Computed values

Crystal	Space group	Method	Bulk modulus B<sub>0</sub> [GPa]	expt.
Ca<sub>3</sub>Mn<sub>2</sub>Cu<sub>2</sub>P<sub>4</sub>	P-3m1	DFT-r2SCAN	74	-
PtSn<sub>2</sub>	Pnnm	DFT-r2SCAN	88	-
CaBiGa<sub>2</sub>O<sub>6</sub>	R3	DFT-r2SCAN	147	-
Co<sub>7</sub>Se<sub>8</sub>	P3<sub>1</sub>21	DFT-r2SCAN	89	-
Hf<sub>4</sub>Rh<sub>5</sub>Ir	C2/m	DFT-r2SCAN	212	-
Ca<sub>3</sub>AuSn<sub>3</sub>Ge<sub>2</sub>	P-62m	DFT-r2SCAN	56	-
C<sub>16</sub>H<sub>8</sub>O<sub>8</sub>Th	C2/c	r2SCAN+rVV10	26	-
La<sub>2</sub>Ni<sub>3</sub>RuP<sub>4</sub>	P-4m2	DFT-r2SCAN	142	-
C<sub>26</sub>H<sub>8</sub>F<sub>2</sub>N<sub>4</sub>S<sub>4</sub>	P-1	r2SCAN+rVV10	16	-
BaCaLaBiO<sub>6</sub>	P-1	DFT-r2SCAN	116	-
Ti<sub>6</sub>CoP<sub>2</sub>	P-62m	DFT-r2SCAN	157	-
La<sub>5</sub>CuIn<sub>4</sub>	P4/mmm	DFT-r2SCAN	49	-
α-beryllium sulphate	-	DFT-r2SCAN	36	-
2H-molybdenum(IV) sulfide	-	r2SCAN+rVV10	58	bulk modulus 53.4 GPa (powder, energy-dispersive synchrotron XRD in a diamond anvil cell)
Rb<sub>2</sub>In<sub>2</sub>(Te<sub>4</sub>O<sub>10</sub>)(TeO<sub>3</sub>)<sub>2</sub>	P-1	DFT-r2SCAN	34	-
Ca<sub>2</sub>HfPt<sub>7</sub>As<sub>3</sub>	I-4m2	DFT-r2SCAN	145	-